Relaxed structures from a DFT study of Ag on B's site in BAs (F-43m)

They can include metastable forms and reference structures, such as a clean host or a free molecule. Learned potentials proposed many of the starting structures, and made any amorphous part.

A periodic cell (1 Ag, 64 As and 63 B atoms), relaxed in r2SCAN:
128
Lattice="-9.5689 0 9.5689 0 9.5689 9.5689 -9.5689 9.5689 0" pbc="T T T"
B -11.987 9.56 2.425
B -7.166 9.573 2.412
As -3.589 3.59 3.584
As -5.985 5.983 3.582
As -8.379 8.372 3.59
As -10.765 10.768 3.595
B -2.397 2.393 4.786
B -9.561 4.785 4.78
B -4.787 4.786 4.78
B -0.007 4.782 4.775
B -11.959 7.177 4.782
B -7.177 7.179 4.783
B -9.57 9.569 4.785
B -4.785 9.564 4.78
B -7.18 11.962 4.784
As -5.986 3.587 5.977
As -8.372 5.982 5.978
As -3.588 5.983 5.976
As -10.766 8.375 5.981
As -5.978 8.373 5.979
As -13.163 10.766 5.982
As -8.374 10.764 5.981
As -10.766 13.158 5.978
B -4.798 2.387 7.179
B -11.959 4.79 7.169
B -7.176 4.788 7.174
B -2.395 4.782 7.174
B -9.568 7.179 7.173
B -4.777 7.183 7.177
B -11.965 9.569 7.174
B -7.175 9.569 7.174
B -9.571 11.96 7.173
As -8.379 3.597 8.366
As -10.766 5.986 8.368
As -5.978 5.985 8.367
As -13.162 8.373 8.367
As -8.372 8.374 8.37
As -3.575 8.38 8.373
As -15.568 10.75 8.371
As -10.767 10.764 8.369
As -5.978 10.765 8.369
As -13.161 13.154 8.368
As -8.372 13.153 8.367
As -10.754 15.545 8.361
Ag -19.092 9.557 9.548
B -11.989 2.434 9.555
B -7.165 2.419 9.568
B -9.57 4.791 9.564
B -4.785 4.787 9.559
B -11.965 7.179 9.563
B -7.174 7.18 9.564
B -14.362 9.566 9.562
B -9.569 9.569 9.565
B -4.779 9.57 9.563
B -11.964 11.959 9.564
B -7.175 11.96 9.563
B -9.568 14.348 9.562
B -11.97 16.72 9.566
As -15.57 8.374 10.745
As -10.767 3.603 10.764
As -13.164 5.987 10.76
As -8.373 5.987 10.758
As -10.768 8.373 10.759
As -5.976 8.376 10.758
As -13.162 10.761 10.755
As -8.371 10.765 10.759
As -3.58 10.761 10.755
As -15.535 13.178 10.763
As -10.764 13.153 10.757
As -5.978 13.155 10.759
As -13.169 15.53 10.763
As -8.373 15.545 10.754
As -10.901 17.789 10.934
As -17.831 10.959 10.95
B -14.365 7.184 11.95
B -9.57 2.46 12.021
B -11.966 4.793 11.956
B -7.179 4.791 11.957
B -9.57 7.178 11.955
B -4.779 7.18 11.954
B -11.965 9.569 11.953
B -7.174 9.569 11.954
B -14.354 11.959 11.952
B -9.568 11.96 11.954
B -4.778 11.958 11.952
B -11.958 14.346 11.956
B -7.178 14.35 11.953
B -9.569 16.698 11.999
As -13.162 8.374 13.148
As -8.371 8.373 13.148
As -10.764 10.762 13.147
As -5.978 10.765 13.149
As -13.159 13.155 13.149
As -15.545 15.553 13.148
As -10.768 5.984 13.152
As -15.536 10.77 13.171
As -17.945 13.195 13.188
As -8.373 13.156 13.151
As -10.766 15.52 13.179
As -13.176 17.946 13.177
B -11.963 7.181 14.346
B -7.175 7.172 14.339
B -9.569 9.567 14.343
B -4.781 9.57 14.344
B -11.958 11.961 14.339
B -7.178 11.958 14.346
B -14.352 14.352 14.345
As -10.754 8.368 15.541
As -13.17 10.771 15.524
As -8.374 10.758 15.541
As -15.546 13.153 15.544
As -10.766 13.185 15.514
As -17.943 15.509 15.504
As -13.158 15.552 15.544
As -15.526 17.942 15.514
B -11.97 9.572 16.716
B -14.35 11.961 16.742
B -9.57 12.004 16.694
B -16.744 14.343 16.734
B -19.119 16.673 16.668
B -14.353 16.743 16.737
B -16.711 19.112 16.689
As -17.798 17.748 17.746
As -10.904 10.945 17.787
As -13.176 13.184 17.938
As -15.525 15.517 17.935
B -14.349 14.35 19.133
B -16.709 16.691 19.107

A periodic cell (1 Ag, 64 As and 63 B atoms, charge -1, atomic moments summing to 0.7 μB), relaxed in r2SCAN with forces of up to 0.14 eV/Å left:
128
Lattice="-9.5689 0 9.5689 0 9.5689 9.5689 -9.5689 9.5689 0" pbc="T T T"
As -3.589 3.588 3.586
As -5.984 5.982 3.582
As -8.375 8.378 3.58
As -10.764 10.767 3.582
B -2.392 2.391 4.783
B -9.568 4.787 4.779
B -4.788 4.786 4.783
B -7.182 7.18 4.78
B -9.571 9.572 4.778
B -4.785 9.566 4.781
As -5.985 3.584 5.98
As -8.374 5.981 5.978
As -3.588 5.982 5.98
As -10.765 8.374 5.974
As -5.981 8.372 5.977
As -13.16 10.764 5.978
As -8.373 10.765 5.974
As -10.766 13.158 5.979
B -7.182 4.783 7.178
B -9.571 7.178 7.173
B -4.786 7.18 7.178
B -11.963 9.568 7.172
B -7.177 9.571 7.172
B -14.359 11.956 7.18
B -9.567 11.961 7.172
B -11.956 14.358 7.18
As -8.378 3.582 8.374
As -10.764 5.978 8.369
As -5.983 5.981 8.371
As -13.16 8.37 8.367
As -8.373 8.374 8.368
As -3.587 8.378 8.371
As -15.562 10.753 8.371
As -10.765 10.764 8.366
As -5.978 10.766 8.368
As -13.155 13.155 8.368
As -8.371 13.157 8.367
As -10.752 15.559 8.368
B -9.57 4.784 9.567
B -4.783 4.786 9.562
B -11.962 7.176 9.563
B -7.179 7.179 9.566
B -14.356 9.567 9.563
B -9.57 9.57 9.566
B -4.783 9.572 9.567
B -16.716 11.99 9.58
B -11.961 11.959 9.566
B -7.176 11.961 9.564
B -9.567 14.353 9.562
B -11.988 16.718 9.574
As -8.372 15.559 10.747
As -10.765 3.589 10.762
As -13.159 5.982 10.761
As -8.373 5.979 10.762
As -15.558 8.372 10.751
As -10.766 8.37 10.762
As -5.978 8.374 10.76
As -13.159 10.761 10.759
As -8.37 10.765 10.762
As -3.588 10.768 10.761
As -15.526 13.178 10.757
As -10.762 13.156 10.758
As -5.983 13.159 10.761
As -13.174 15.53 10.756
As -17.805 10.93 10.934
As -10.926 17.812 10.919
B -11.961 4.788 11.957
B -7.176 4.785 11.958
B -14.357 7.183 11.953
B -9.568 7.177 11.958
B -4.782 7.178 11.957
B -16.709 9.584 11.992
B -11.961 9.569 11.957
B -7.176 9.568 11.958
B -19.124 12.012 12.007
B -14.35 11.961 11.957
B -9.571 11.96 11.957
B -4.788 11.962 11.957
B -11.959 14.352 11.955
B -7.185 14.357 11.952
B -9.579 16.718 11.981
B -12.006 19.128 12
As -13.154 13.156 13.15
As -15.547 15.548 13.149
As -10.765 5.982 13.156
As -13.156 8.371 13.154
As -8.372 8.37 13.156
As -15.526 10.759 13.175
As -10.764 10.761 13.155
As -5.982 10.765 13.156
As -17.951 13.186 13.183
As -8.373 13.155 13.153
As -10.761 15.532 13.169
As -13.183 17.951 13.178
B -9.568 4.785 14.348
B -7.17 7.173 14.345
B -4.782 9.569 14.346
B -16.744 11.963 14.348
B -11.962 11.962 14.347
B -14.35 14.352 14.348
B -11.962 16.748 14.346
B -11.956 7.183 14.355
B -9.568 9.567 14.351
B -7.185 11.955 14.355
As -13.178 10.758 15.522
As -15.549 13.153 15.545
As -10.759 13.175 15.524
As -17.945 15.519 15.515
As -13.152 15.549 15.544
As -15.518 17.947 15.514
As -10.754 8.373 15.556
As -8.375 10.751 15.558
B -11.996 9.584 16.707
B -14.352 11.964 16.74
B -9.583 11.989 16.714
B -16.74 14.35 16.736
B -11.962 14.353 16.741
B -19.105 16.693 16.689
B -14.35 16.742 16.735
B -16.695 19.105 16.692
As -10.938 10.929 17.806
As -17.774 17.767 17.77
As -13.186 13.186 17.948
As -15.519 15.519 17.941
Ag -9.54 9.563 19.106
B -12.011 12.013 19.122
B -14.352 14.353 19.133
B -16.692 16.693 19.101

A periodic cell (1 Ag, 64 As and 63 B atoms, charge +1, atomic moments summing to 0.7 μB), relaxed in r2SCAN:
128
Lattice="-9.5689 0 9.5689 0 9.5689 9.5689 -9.5689 9.5689 0" pbc="T T T"
B -4.783 4.783 0.008
B -2.432 0.001 2.432
B -4.787 2.393 2.393
B -7.177 4.786 2.392
B -2.393 4.785 2.393
B -9.561 7.15 2.418
B -4.784 7.177 2.392
B -7.14 9.566 2.427
B -9.567 11.998 2.432
As -3.588 3.588 3.588
As -5.982 5.982 3.588
As -8.374 8.377 3.597
As -10.763 10.764 3.599
B -4.783 0.009 4.783
B -7.178 2.393 4.785
B -2.393 2.393 4.787
B -9.557 4.785 4.785
B -4.785 4.784 4.785
B -0.008 4.784 4.783
B -11.959 7.18 4.787
B -7.177 7.176 4.787
B -2.392 7.177 4.784
B -9.569 9.569 4.789
B -4.785 9.558 4.785
B -7.178 11.96 4.789
As -5.982 3.588 5.982
As -8.372 5.982 5.984
As -3.588 5.982 5.982
As -10.764 8.374 5.985
As -5.983 8.372 5.983
As -13.157 10.766 5.984
As -8.374 10.765 5.986
As -10.765 13.158 5.984
B -9.564 2.417 7.149
B -2.428 9.565 7.14
B -4.784 2.393 7.178
B -11.961 4.788 7.179
B -7.178 4.783 7.177
B -2.392 4.786 7.177
B -14.347 7.177 7.176
B -9.569 7.176 7.178
B -4.787 7.176 7.176
B -11.96 9.57 7.177
B -7.178 9.568 7.178
B -9.569 11.961 7.178
B -4.79 11.961 7.178
B -7.176 14.348 7.176
As -8.377 3.593 8.378
As -10.764 5.984 8.374
As -5.984 5.982 8.372
As -13.153 8.373 8.373
As -8.374 8.373 8.374
As -3.598 8.376 8.374
As -15.543 10.759 8.375
As -10.765 10.765 8.373
As -5.986 10.765 8.374
As -13.155 13.156 8.373
As -8.374 13.155 8.374
As -10.758 15.547 8.373
B -7.147 2.418 9.565
B -9.57 4.787 9.57
B -4.785 4.786 9.556
B -2.42 7.149 9.562
B -11.961 7.176 9.57
B -7.178 7.176 9.568
B -14.348 9.567 9.569
B -9.569 9.569 9.569
B -4.789 9.569 9.569
B -11.96 11.961 9.568
B -7.178 11.961 9.57
B -2.432 11.998 9.569
B -9.568 14.351 9.568
As -10.763 3.594 10.764
As -13.157 5.982 10.766
As -8.374 5.983 10.764
As -15.544 8.374 10.76
As -10.765 8.372 10.765
As -5.986 8.374 10.764
As -13.153 10.764 10.764
As -8.374 10.766 10.765
As -3.599 10.764 10.764
As -15.525 13.181 10.773
As -10.764 13.155 10.763
As -5.983 13.158 10.766
As -13.18 15.527 10.773
As -8.373 15.547 10.758
As -17.778 10.935 10.945
As -10.941 17.786 10.938
B -7.179 4.787 11.96
B -9.57 7.176 11.961
B -4.788 7.179 11.96
B -11.96 9.567 11.96
B -7.177 9.57 11.96
B -14.347 11.959 11.959
B -9.569 11.961 11.96
B -11.959 14.35 11.958
As -10.767 5.982 13.157
As -13.156 8.372 13.156
As -8.374 8.374 13.153
As -15.523 10.773 13.183
As -10.764 10.764 13.153
As -5.984 10.767 13.157
As -17.94 13.185 13.187
As -13.158 13.159 13.157
As -8.373 13.157 13.155
As -10.773 15.528 13.18
As -15.551 15.55 13.156
As -13.186 17.94 13.186
B -7.176 7.177 14.347
B -9.569 9.568 14.348
B -11.96 11.96 14.347
B -14.352 14.354 14.352
As -10.761 8.374 15.544
As -13.184 10.773 15.523
As -8.375 10.759 15.544
As -15.55 13.157 15.55
As -10.774 13.18 15.526
As -17.937 15.522 15.521
As -13.156 15.551 15.55
As -15.52 17.938 15.521
B -19.132 16.702 16.7
B -16.698 19.134 16.698
As -10.947 10.933 17.78
As -17.759 17.764 17.758
As -13.187 13.185 17.939
As -15.521 15.522 17.937
B -16.7 16.702 19.131
Ag -19.125 19.132 19.126

A periodic cell (BAs), relaxed in HSE06:
{"group": "Imm2", "cell": {"a": 3.383, "b": 3.383, "c": 4.784}, "sites": [["As", "2b", 0, 0.5, 0.7506], ["B", "2a", 0, 0, 0.9993]]}

A periodic cell (1 Ag, 27 As and 26 B atoms, charge +2), relaxed in HSE06 with forces of up to 0.25 eV/Å left:
54
Lattice="-7.1767 0 7.1767 0 7.1767 7.1767 -7.1767 7.1767 0" pbc="T T T"
B -2.447 2.448 0.035
B -4.728 4.727 0.035
B -2.402 0.032 2.384
B -4.791 2.385 2.418
B -0.025 2.408 2.389
B -7.15 4.767 2.389
B -2.385 4.791 2.418
B -4.774 7.144 2.385
As -3.588 3.588 3.591
As -5.987 5.985 3.589
As -8.366 8.367 3.589
B -7.181 2.424 4.768
B -2.389 2.389 4.777
B -9.563 4.789 4.786
B -4.787 4.785 4.777
B -11.937 7.184 4.774
B -7.176 7.176 4.782
B -2.414 7.169 4.774
B -4.789 9.564 4.787
B -7.171 11.928 4.769
As -5.993 3.61 5.973
As -8.369 5.984 5.976
As -3.608 5.991 5.974
As -10.744 8.361 5.974
As -5.983 8.368 5.976
As -8.359 10.742 5.972
B -4.77 2.408 7.117
B -2.404 4.769 7.118
B -7.18 4.795 7.179
B -9.56 7.173 7.18
B -4.792 7.18 7.18
B -7.172 9.557 7.179
As -8.378 3.614 8.37
As -10.74 5.973 8.369
As -5.987 5.989 8.368
As -8.364 8.363 8.368
As -3.612 8.38 8.369
As -5.974 10.739 8.369
As -10.764 10.765 8.392
As -12.987 8.549 8.544
As -8.539 12.984 8.543
B -4.793 4.792 9.558
B -7.176 7.176 9.577
B -9.559 9.561 9.558
As -8.356 5.989 10.777
As -10.763 8.388 10.762
As -5.995 8.363 10.777
As -13.146 10.758 10.757
As -8.382 10.771 10.757
As -10.765 13.142 10.762
As -8.614 8.63 13.028
As -12.913 12.9 13.027
As -10.764 10.764 13.153
Ag -7.174 7.177 14.208

A periodic cell (1 Ag, 27 As and 26 B atoms, charge +1, net moment 1 μB), relaxed in HSE06 with forces of up to 0.23 eV/Å left:
54
Lattice="-7.1767 0 7.1767 0 7.1767 7.1767 -7.1767 7.1767 0" pbc="T T T"
B -2.43 2.435 0.007
B -4.745 4.744 0.006
B -2.407 0.025 2.409
B -4.787 2.389 2.405
B -0.021 2.416 2.412
B -7.155 4.763 2.412
B -2.388 4.79 2.406
B -4.768 7.154 2.409
As -3.588 3.589 3.59
As -5.982 5.983 3.604
As -8.37 8.373 3.604
B -4.758 -0.001 4.759
B -9.569 4.785 4.789
B -4.781 4.783 4.792
B -7.176 7.178 4.793
B -9.571 9.573 4.792
B -4.783 9.571 4.79
As -5.996 3.6 5.976
As -8.374 5.981 5.98
As -3.595 5.997 5.977
As -10.757 8.358 5.977
As -5.978 8.374 5.98
As -8.356 10.756 5.976
B -4.788 2.393 7.136
B -2.388 4.786 7.136
B -7.179 4.792 7.183
B -9.565 7.174 7.183
B -4.787 7.181 7.183
B -7.173 9.564 7.183
As -8.377 3.6 8.367
As -10.758 5.976 8.366
As -5.984 5.987 8.37
As -8.368 8.368 8.37
As -3.594 8.38 8.366
As -10.764 10.766 8.395
As -5.975 10.756 8.367
As -13.01 8.529 8.572
As -8.518 13.003 8.572
B -4.793 4.793 9.568
B -7.176 7.178 9.573
B -9.56 9.562 9.568
As -8.362 5.988 10.77
As -10.762 8.377 10.767
As -5.989 8.368 10.77
As -13.157 10.764 10.764
As -8.372 10.768 10.764
As -10.767 13.155 10.767
B -9.594 7.179 11.935
B -7.185 9.602 11.932
B -14.344 11.93 11.932
As -8.572 8.588 13.01
As -12.957 12.944 13.01
As -10.764 10.766 13.169
Ag -7.176 7.178 14.271

A periodic cell (1 Ag, 27 As and 26 B atoms, charge -1, net moment 1 μB), relaxed in HSE06 with forces of up to 0.15 eV/Å left:
54
Lattice="-7.1767 0 7.1767 0 7.1767 7.1767 -7.1767 7.1767 0" pbc="T T T"
B -4.783 2.395 2.39
B -7.172 4.768 2.426
B -9.583 7.182 2.425
B -4.759 7.187 2.426
As -3.583 3.596 3.584
As -5.976 5.988 3.591
As -8.367 8.38 3.591
B -9.567 4.788 4.789
B -4.777 4.792 4.798
B -7.171 7.184 4.795
B -9.565 9.577 4.798
As -5.985 3.588 5.977
As -8.371 5.985 5.979
As -3.572 5.999 5.979
As -10.77 8.369 5.978
As -5.972 8.383 5.98
As -8.356 10.78 5.978
B -4.775 2.407 7.183
B -7.172 4.791 7.183
B -9.567 7.183 7.183
B -4.776 7.186 7.183
B -7.171 9.577 7.183
B -9.567 11.961 7.183
As -8.367 3.585 8.363
As -10.775 5.988 8.362
As -5.974 5.989 8.37
As -8.368 8.379 8.37
As -3.568 8.38 8.363
As -10.759 10.773 8.368
As -5.976 10.784 8.363
As -13.042 8.498 8.545
As -8.477 13.047 8.543
B -9.56 4.798 9.566
B -4.782 4.794 9.575
B -7.171 7.184 9.573
B -14.347 9.6 9.603
B -9.561 9.574 9.575
As -8.364 5.991 10.77
As -10.761 8.367 10.762
As -5.978 8.377 10.77
As -13.166 10.771 10.761
As -8.354 10.774 10.761
As -10.757 13.178 10.761
B -9.594 7.21 11.927
B -7.195 9.609 11.927
B -14.324 11.935 11.928
B -11.925 14.335 11.926
B -11.953 9.58 11.966
As -8.533 8.555 12.994
As -12.986 12.989 12.993
As -10.759 10.772 13.173
Ag -7.17 7.185 14.278
B -9.586 9.603 14.332
B -11.933 11.941 14.332

A periodic cell (1 Ag, 27 As and 26 B atoms, charge -2), relaxed in HSE06 with forces of up to 0.14 eV/Å left:
54
Lattice="-7.1767 0 7.1767 0 7.1767 7.1767 -7.1767 7.1767 0" pbc="T T T"
As -3.587 3.589 3.582
As -5.985 5.986 3.57
As -8.368 8.369 3.57
B -9.57 4.783 4.794
B -4.789 4.792 4.791
B -7.176 7.178 4.787
B -9.563 9.564 4.792
B -4.782 9.573 4.794
As -5.98 3.577 5.981
As -8.371 5.982 5.981
As -3.573 5.982 5.981
As -10.779 8.373 5.981
As -5.98 8.373 5.982
As -8.371 10.779 5.981
B -7.174 4.782 7.183
B -9.573 7.18 7.182
B -4.778 7.176 7.183
B -11.929 9.605 7.211
B -7.178 9.574 7.183
B -9.601 11.926 7.212
As -8.365 3.572 8.367
As -10.784 5.989 8.367
As -5.979 5.981 8.374
As -8.373 8.374 8.374
As -3.568 8.368 8.368
As -10.765 10.765 8.356
As -5.987 10.784 8.367
As -13.032 8.503 8.503
As -8.498 13.027 8.504
B -9.561 4.793 9.565
B -11.94 7.202 9.6
B -7.176 7.178 9.579
B -14.329 9.59 9.598
B -9.568 9.571 9.581
B -4.791 9.563 9.565
B -7.199 11.941 9.597
B -11.96 11.962 9.582
B -9.589 14.33 9.6
As -8.369 5.985 10.78
As -10.766 8.356 10.765
As -5.982 8.371 10.78
As -13.175 10.765 10.765
As -8.352 10.767 10.765
As -10.763 13.177 10.766
B -9.598 7.212 11.937
B -7.207 9.6 11.942
B -14.321 11.932 11.942
B -11.931 14.32 11.938
As -8.524 8.531 13.006
As -13.005 13.003 13.007
As -10.764 10.766 13.178
Ag -7.18 7.177 14.3
B -9.585 9.59 14.333
B -11.943 11.942 14.332

A periodic cell (1 Ag, 27 As and 26 B atoms, net moment 2 μB), relaxed in HSE06 with forces of up to 0.19 eV/Å left:
54
Lattice="-7.1767 0 7.1767 0 7.1767 7.1767 -7.1767 7.1767 0" pbc="T T T"
B -2.432 2.436 0.008
B -4.743 4.743 0.008
B -2.41 0.009 2.411
B -4.791 2.386 2.407
B -0.006 2.416 2.412
B -7.17 4.763 2.412
B -2.385 4.793 2.407
B -4.765 7.17 2.411
As -3.588 3.589 3.589
As -5.984 5.985 3.584
As -8.368 8.37 3.584
B -7.194 2.426 4.767
B -9.567 4.786 4.792
B -4.786 4.788 4.789
B -7.176 7.178 4.788
B -9.566 9.567 4.789
B -4.785 9.569 4.792
As -5.989 3.595 5.977
As -8.372 5.983 5.979
As -3.591 5.99 5.978
As -10.761 8.366 5.978
As -5.98 8.373 5.979
As -8.363 10.761 5.977
B -4.761 2.419 7.164
B -7.177 4.79 7.184
B -2.414 4.76 7.163
B -9.566 7.176 7.184
B -4.786 7.179 7.184
B -7.175 9.566 7.184
As -8.375 3.594 8.369
As -10.762 5.978 8.369
As -5.983 5.986 8.373
As -8.369 8.37 8.373
As -3.59 8.377 8.369
As -10.764 10.766 8.371
As -5.978 10.761 8.369
As -13.013 8.525 8.528
As -8.516 13.007 8.528
B -4.788 4.789 9.572
B -7.176 7.178 9.581
B -9.564 9.567 9.572
As -8.363 5.989 10.781
As -10.767 8.37 10.762
As -5.989 8.367 10.781
As -13.162 10.762 10.76
As -8.367 10.771 10.76
As -10.762 13.162 10.762
B -9.597 7.193 11.944
B -14.335 11.93 11.944
B -11.932 14.339 11.944
As -8.571 8.582 13.018
As -12.957 12.95 13.018
As -10.764 10.766 13.166
Ag -7.176 7.178 14.259

A periodic cell (1 Ag, 27 As and 26 B atoms), relaxed in HSE06:
54
Lattice="-7.1767 0 7.1767 0 7.1767 7.1767 -7.1767 7.1767 0" pbc="T T T"
B -0.014 2.419 2.43
B -7.161 4.76 2.43
B -9.582 7.19 2.425
B -4.77 7.165 2.425
As -3.588 3.589 3.589
As -5.976 5.978 3.613
As -8.376 8.378 3.613
B -9.571 4.782 4.788
B -4.776 4.779 4.806
B -7.176 7.178 4.8
B -9.576 9.576 4.806
As -6 3.585 5.976
As -8.377 5.979 5.983
As -3.578 6.001 5.978
As -10.774 8.354 5.978
As -5.975 8.376 5.983
As -8.352 10.771 5.976
B -4.812 2.371 7.154
B -7.179 4.786 7.183
B -2.364 4.808 7.154
B -9.573 7.174 7.184
B -4.779 7.181 7.184
B -7.173 9.57 7.183
As -8.376 3.585 8.363
As -10.777 5.979 8.362
As -5.98 5.984 8.367
As -8.372 8.371 8.368
As -3.575 8.377 8.362
As -10.764 10.766 8.387
As -5.976 10.77 8.363
As -13.058 8.489 8.581
As -8.471 13.043 8.582
B -9.569 4.79 9.569
B -4.79 4.792 9.569
B -7.176 7.178 9.568
B -9.562 9.563 9.569
B -4.784 9.566 9.569
As -8.368 5.985 10.764
As -10.762 8.367 10.764
As -5.984 8.371 10.764
As -13.165 10.768 10.764
As -8.364 10.764 10.764
As -10.767 13.165 10.764
B -9.596 7.196 11.921
B -7.195 9.602 11.918
B -14.334 11.93 11.918
B -11.932 14.336 11.921
B -11.957 9.573 11.964
As -8.535 8.553 13
As -12.994 12.979 13
As -10.764 10.766 13.174
Ag -7.176 7.178 14.286
B -9.593 9.601 14.333
B -11.936 11.931 14.333

A periodic cell (1 Ag, 27 As and 26 B atoms, charge +2, net moment 2 μB), relaxed in HSE06:
54
Lattice="-7.1767 0 7.1767 0 7.1767 7.1767 -7.1767 7.1767 0" pbc="T T T"
B -2.416 2.419 0.005
B -4.759 4.757 0.005
B -2.415 0.028 2.414
B -4.78 2.395 2.39
B -0.023 2.418 2.415
B -7.152 4.758 2.415
B -2.394 4.781 2.39
B -4.76 7.148 2.414
As -3.587 3.588 3.583
As -5.983 5.982 3.602
As -8.369 8.371 3.602
B -4.765 0.025 4.755
B -7.153 2.412 4.755
B -2.394 2.395 4.784
B -9.569 4.782 4.792
B -4.781 4.781 4.784
B -0.022 4.763 4.755
B -7.176 7.176 4.789
B -2.41 7.151 4.755
B -4.783 9.57 4.792
As -5.989 3.602 5.976
As -8.371 5.982 5.978
As -3.601 5.989 5.976
As -10.751 8.363 5.976
As -5.981 8.37 5.978
As -8.363 10.751 5.976
B -4.782 2.395 7.13
B -2.393 4.78 7.13
B -7.179 4.789 7.176
B -9.565 7.173 7.176
B -4.786 7.18 7.176
B -7.173 9.563 7.176
As -8.371 3.597 8.361
As -10.757 5.978 8.36
As -5.984 5.986 8.361
As -8.368 8.366 8.361
As -3.595 8.374 8.36
As -10.764 10.765 8.401
As -5.98 10.755 8.361
As -12.992 8.54 8.573
As -8.536 12.989 8.573
B -4.796 4.796 9.566
B -7.176 7.176 9.561
B -9.555 9.556 9.566
As -8.368 5.982 10.745
As -5.983 8.37 10.745
As -10.759 8.381 10.769
As -13.152 10.77 10.769
As -8.377 10.76 10.769
As -10.77 13.148 10.769
As -8.566 8.572 12.969
As -12.963 12.957 12.969
As -10.764 10.764 13.167
Ag -7.176 7.176 14.318

A periodic cell (1 Ag, 27 As and 26 B atoms, charge +2), relaxed in HSE06:
54
Lattice="-7.1767 0 7.1767 0 7.1767 7.1767 -7.1767 7.1767 0" pbc="T T T"
B -2.434 2.436 0.02
B -4.741 4.74 0.02
B -2.402 0.029 2.384
B -4.79 2.385 2.41
B -0.023 2.41 2.388
B -7.152 4.766 2.388
B -2.385 4.791 2.41
B -4.773 7.146 2.384
As -3.587 3.588 3.585
As -5.987 5.987 3.587
As -8.364 8.366 3.587
B -4.771 0.012 4.775
B -7.177 2.414 4.768
B -2.389 2.39 4.774
B -9.565 4.787 4.785
B -4.786 4.786 4.774
B -7.176 7.176 4.78
B -2.404 7.164 4.775
B -4.787 9.566 4.785
B -7.175 11.939 4.768
As -5.993 3.609 5.971
As -8.37 5.984 5.973
As -3.606 5.992 5.973
As -10.746 8.361 5.973
As -5.982 8.369 5.973
As -8.359 10.744 5.971
B -4.773 2.405 7.117
B -2.402 4.771 7.117
B -7.179 4.794 7.177
B -9.56 7.173 7.177
B -4.791 7.18 7.177
B -7.173 9.559 7.177
As -8.377 3.61 8.364
As -10.745 5.973 8.363
As -5.985 5.987 8.364
As -8.366 8.365 8.364
As -3.607 8.379 8.363
As -5.975 10.743 8.364
As -10.764 10.765 8.392
As -12.978 8.559 8.555
As -8.551 12.971 8.555
B -4.794 4.792 9.559
B -7.176 7.176 9.569
B -9.557 9.56 9.559
As -8.357 5.989 10.77
As -10.755 8.386 10.768
As -5.995 8.364 10.77
As -13.149 10.766 10.763
As -8.379 10.763 10.764
As -10.773 13.143 10.768
As -8.58 8.595 13.03
As -12.948 12.934 13.03
As -10.764 10.765 13.155
Ag -7.176 7.176 14.3

A periodic cell (BAs), relaxed in DD-RSH-CAM:
{"group": "Imm2", "cell": {"a": 3.383, "b": 3.383, "c": 4.784}, "sites": [["As", "2b", 0, 0.5, 0.7506], ["B", "2a", 0, 0, 0.9993]]}

A periodic cell (1 Ag, 27 As and 26 B atoms, charge +2), relaxed in DD-RSH-CAM:
54
Lattice="-7.1767 0 7.1767 0 7.1767 7.1767 -7.1767 7.1767 0" pbc="T T T"
B -2.441 2.442 0.035
B -4.734 4.734 0.035
B -2.399 0.032 2.384
B -4.79 2.385 2.417
B -0.025 2.405 2.388
B -7.15 4.771 2.388
B -2.385 4.79 2.417
B -4.777 7.144 2.384
As -3.588 3.588 3.591
As -5.986 5.985 3.59
As -8.366 8.367 3.59
B -7.18 2.422 4.769
B -2.389 2.39 4.779
B -9.564 4.787 4.786
B -4.787 4.785 4.779
B -11.939 7.186 4.774
B -7.176 7.176 4.782
B -2.413 7.167 4.774
B -4.788 9.565 4.787
B -7.172 11.93 4.769
As -5.994 3.609 5.973
As -8.369 5.985 5.975
As -3.607 5.992 5.974
As -10.745 8.361 5.974
As -5.982 8.368 5.975
As -8.358 10.744 5.973
B -4.773 2.405 7.119
B -2.401 4.771 7.119
B -7.179 4.795 7.18
B -9.56 7.173 7.18
B -4.792 7.18 7.18
B -7.172 9.557 7.18
As -8.377 3.612 8.369
As -10.741 5.974 8.369
As -5.987 5.989 8.368
As -8.365 8.364 8.368
As -3.611 8.379 8.369
As -5.975 10.74 8.369
As -10.764 10.765 8.392
As -12.993 8.541 8.539
As -8.534 12.989 8.538
B -4.794 4.791 9.56
B -7.176 7.176 9.576
B -9.558 9.561 9.56
As -8.356 5.989 10.775
As -10.762 8.385 10.763
As -5.995 8.363 10.775
As -13.15 10.758 10.758
As -8.378 10.771 10.758
As -10.766 13.144 10.763
As -8.609 8.622 13.025
As -12.919 12.907 13.024
As -10.764 10.764 13.158
Ag -7.175 7.176 14.211

A periodic cell (1 Ag, 27 As and 26 B atoms, charge +1, net moment 1 μB), relaxed in DD-RSH-CAM:
54
Lattice="-7.1767 0 7.1767 0 7.1767 7.1767 -7.1767 7.1767 0" pbc="T T T"
B -2.426 2.431 0.005
B -4.749 4.748 0.005
B -2.406 0.023 2.408
B -4.787 2.389 2.404
B -0.019 2.414 2.41
B -7.157 4.765 2.41
B -2.388 4.79 2.404
B -4.769 7.156 2.408
As -3.588 3.59 3.59
As -5.982 5.984 3.601
As -8.37 8.372 3.601
B -4.76 0.001 4.76
B -9.569 4.785 4.79
B -4.782 4.784 4.792
B -7.176 7.178 4.792
B -9.57 9.572 4.792
B -4.784 9.571 4.791
As -5.995 3.598 5.976
As -8.373 5.982 5.98
As -3.594 5.996 5.977
As -10.758 8.36 5.977
As -5.979 8.373 5.98
As -8.357 10.757 5.976
B -4.789 2.391 7.137
B -2.386 4.787 7.137
B -7.179 4.791 7.183
B -9.566 7.174 7.183
B -4.786 7.181 7.183
B -7.173 9.565 7.183
As -8.376 3.598 8.366
As -10.76 5.976 8.366
As -5.985 5.988 8.369
As -8.368 8.368 8.369
As -3.592 8.379 8.366
As -10.764 10.766 8.395
As -5.976 10.758 8.366
As -13.014 8.525 8.566
As -8.515 13.007 8.566
B -4.794 4.794 9.569
B -7.176 7.178 9.574
B -9.558 9.561 9.569
As -8.364 5.986 10.769
As -10.76 8.375 10.77
As -5.988 8.369 10.769
As -13.159 10.765 10.766
As -8.37 10.767 10.766
As -10.769 13.157 10.77
B -9.592 7.178 11.937
B -7.184 9.6 11.934
B -14.345 11.932 11.934
As -8.566 8.581 13.011
As -12.962 12.951 13.011
As -10.764 10.766 13.172
Ag -7.176 7.178 14.274
